{"compound": "GeSi14C", "space_group": "P3m1", "method": "DFT-PBEsol", "length of lattice vector a [angstrom]": 3.750, "unit cell dimension c [angstrom]": 24.90}
{"compound": "In4Al2P3Sb3", "space_group": "Cm", "method": "DFT-r2SCAN", "length of lattice vector a [angstrom]": 15.85, "cell length b [angstrom]": 4.281, "unit cell dimension c [angstrom]": 10.34, "β (conventional cell) [deg]": 106.0}
{"compound": "Ge3C2S2", "space_group": "P3", "method": "DFT-r2SCAN", "length of lattice vector a [angstrom]": 9.757, "unit cell dimension c [angstrom]": 3.311}
{"compound": "ScAlN2", "space_group": "C2/m", "method": "DFT-PBE", "length of lattice vector a [angstrom]": 10.12, "cell length b [angstrom]": 3.048, "unit cell dimension c [angstrom]": 5.317, "mass density [g/cm^3]": 4.105, "mean nearest-neighbour (NN) spacing [angstrom]": 2.107, "β (conventional cell) [deg]": 99.47}
{"compound": "1T-hafnium disulphide", "space_group": "P-3m1", "system": "hafnium-site zirconium, sublattice concentration 1/9", "method": "PBE+D3(BJ)", "length of lattice vector a [angstrom]": 3.610, "unit cell dimension c [angstrom]": 5.755, "average distance from the dopant site to its 6 nearest neighbors [angstrom]": 2.555, "volume change per atom [%]": 0.000}
{"compound": "YSc2AlN4", "space_group": "R3m", "method": "DFT-PBEsol", "length of lattice vector a [angstrom]": 3.175, "unit cell dimension c [angstrom]": 30.87, "mass density [g/cm^3]": 4.839, "mean nearest-neighbour (NN) spacing [angstrom]": 2.215, "average distance from Sc to its 6 nearest neighbors [angstrom]": 2.241}
{"compound": "MoAl5", "space_group": "P6_322", "method": "DFT-r2SCAN", "length of lattice vector a [angstrom]": 4.870, "unit cell dimension c [angstrom]": 8.825, "mass density [g/cm^3]": 4.231, "mean nearest-neighbour (NN) spacing [angstrom]": 2.736, "shortest interatomic distance [angstrom]": 2.734, "experiment": "a = 4.912, c = 8.86 Å (diffraction); MoAl5 (phase not stated): density 3.981 g/cm³ (X-ray)"}
{"compound": "MgCdZn2O4", "space_group": "Pm", "system": "oxygen-site fluorine (next to 1 Cd, 2 Mg and 1 Zn), x_F = 12.5%", "method": "DFT-PBE", "length of lattice vector a [angstrom]": 4.804, "cell length b [angstrom]": 3.362, "unit cell dimension c [angstrom]": 6.811, "average distance from the dopant site to its 4 nearest neighbors [angstrom]": 2.244, "volume change per atom [%]": 3.299}
{"compound": "MgCdTe2", "space_group": "R3m", "method": "DFT-PBE", "length of lattice vector a [angstrom]": 4.646, "unit cell dimension c [angstrom]": 22.69, "mass density [g/cm^3]": 4.604, "mean nearest-neighbour (NN) spacing [angstrom]": 2.832, "shortest interatomic distance [angstrom]": 2.822}
{"compound": "Si2GeSn", "space_group": "P-6m2", "system": "tin-site bismuth, sublattice concentration 1/8", "method": "DFT-PBEsol", "length of lattice vector a [angstrom]": 4.067, "unit cell dimension c [angstrom]": 13.45, "average distance from the dopant site to its 4 nearest neighbors [angstrom]": 2.691, "volume change per atom [%]": 0.827}
{"compound": "AlSi2TaO8", "space_group": "I-4m2", "method": "DFT (LDA)", "length of lattice vector a [angstrom]": 6.219, "unit cell dimension c [angstrom]": 5.932}
{"compound": "SnGe", "space_group": "F-43m", "method": "DFT-r2SCAN", "length of lattice vector a [angstrom]": 6.127, "mass density [g/cm^3]": 5.526, "mean nearest-neighbour (NN) spacing [angstrom]": 2.653, "average distance from Sn to its 4 nearest neighbors [angstrom]": 2.653}